Within RPBE, ordered In0.5Ga0.5P [P3m1] is found to have a calculated band gap of 1.02 eV. Experimentally, In0.5Ga0.5P (alloy, F-43m) has a band gap of 1.9 eV (295 K).

Within r2SCAN meta-GGA, the (010) facet of monoclinic caustic soda [P2_1/m] (5.1 Å thick layer) is found to have a calculated band gap of 3.08 eV.